{"formula": "GeSi2O6", "sg": "C2", "xc": "PET-OMAD-S (machine-learned potential)", "volume per atom [Å^3/atom]": 13.1}
{"formula": "Hf4ZrTa5Si6", "sg": "P3", "case": "(0001)-plane biaxial strain: +2.4%", "xc": "PBE", "DOS near E_F (about ±0.4 eV) [states/eV per atom]": 0.636}
{"formula": "Ga5AlN5P", "sg": "P3m1", "case": "+4.5% biaxial strain in the (0001) plane", "xc": "PBE+D3", "calculated energy gap [eV]": 0.00}
{"formula": "GaSe", "case": "sheet", "xc": "PET-OMat-S+D3(BJ) (machine-learned potential)", "remark": "without LO-TO splitting", "highest optical phonon frequency at Γ [cm-1]": 301}
{"formula": "ZrSnSe4", "case": "2D sheet, in-plane ε_xx = ε_yy = +0.75%", "xc": "revPBE", "calculated energy gap [eV]": 0.00}
{"formula": "IrAl5", "sg": "R-3c", "case": "cell parameters taken from CoAl5", "xc": "PBE", "DOS near E_F (about ±0.4 eV) [states/eV per atom]": 0.422}
{"formula": "Ti4NiCu3Al4", "sg": "Pm", "case": "(001)-plane biaxial strain: -1.5%", "xc": "PBE", "DOS near E_F (about ±0.4 eV) [states/eV per atom]": 0.833, "degree of spin polarisation around E_F [%]": 2.70, "maximum spin magnetic moment on a single atom [μ_B]": 0.798, "strain-induced change in total energy [meV per atom]": 5.843, "avg. in-plane stress (+ = tension) [GPa]": -4.203}
{"formula": "scandium (Sc)", "sg": "Fm-3m", "lab value": "Sc (P63/mmc): Young's modulus 74.4 GPa (CRC handbook value); Sc (α, close-packed hexagonal, P63/mmc): shear modulus 29.1 GPa (300 K)", "xc": "PBE", "DOS near E_F (about ±0.2 eV) [states/eV per atom]": 1.973, "mean Fermi speed [10⁵ m/s]": 2.602, "shear modulus (VRH average) [GPa]": 22.58, "modulus of elasticity (Hill average) [GPa]": 59.06, "C11 [GPa]": 69.49, "C12 [GPa]": 42.03}
{"formula": "cubic SrTiO3", "sg": "Pm-3m", "case": "+1% biaxial strain in the (001) plane", "lab value": "unstrained SrTiO3 (cubic, Pm-3m): density 5.11 g/cm³", "xc": "LDA", "density [g/cc]": 5.216, "mean distance to the closest neighbouring atom [Å]": 2.095, "minimum distance from O to its nearest neighbors [Å]": 1.920, "longest O bond length in the first coordination shell [Å]": 1.950, "(001) out-of-plane strain [%]": -0.556}
{"formula": "ScAlN2", "sg": "P3m1", "xc": "PBEsol", "density [g/cc]": 3.391, "mean distance to the closest neighbouring atom [Å]": 1.951, "unit-cell edge length a [Å]": 3.305, "lattice parameter c [Å]": 10.35, "average nearest-neighbor distance at the 4-coordinate Sc site [Å]": 2.048}
{"formula": "AlB5P6", "sg": "Cm", "xc": "HSE06@PBE", "calculated lowest direct band-gap energy E_dir [eV]": 2.211}
{"formula": "MgSiO3", "sg": "R3c", "case": "-2.4% uniaxial strain along [1-100]", "xc": "rigid-ion Morse (force field)", "min. optical phonon freq. at Γ (imag. as negative) [cm-1]": 203.7}
{"formula": "NbNi4Sn", "sg": "F-43m", "xc": "PET-OMat-S (machine-learned potential)", "remark": "without LO-TO splitting", "highest optical phonon frequency at Γ [cm-1]": 370}
{"formula": "MgZn2O3", "sg": "P3m1", "case": "at a pressure of 16 GPa", "xc": "PBEsol", "volume per atom [Å^3/atom]": 10.8}
{"formula": "NbMoRuCo", "sg": "Pmmm", "xc": "MACE-MPA-0 (machine-learned potential)", "shear modulus (VRH average) [GPa]": 63.03, "modulus of elasticity (Hill average) [GPa]": 172.9, "ν (Hill average)": 0.372, "aggregate compressional wave velocity V_P [km/s]": 5.574, "polycrystalline transverse sound velocity [km/s]": 2.518, "θ_D from elastic constants [K]": 346.1}
{"formula": "wurtzite CdS", "sg": "P63mc", "lab value": "a = 4.14 Å, density 4.82 g/cm³ (300 K)", "xc": "PBE", "unit-cell edge length a [Å]": 4.200, "lattice parameter c [Å]": 6.836, "density [g/cc]": 4.594, "mean distance to the closest neighbouring atom [Å]": 2.568, "min. NN distance for Cd [Å]": 2.568}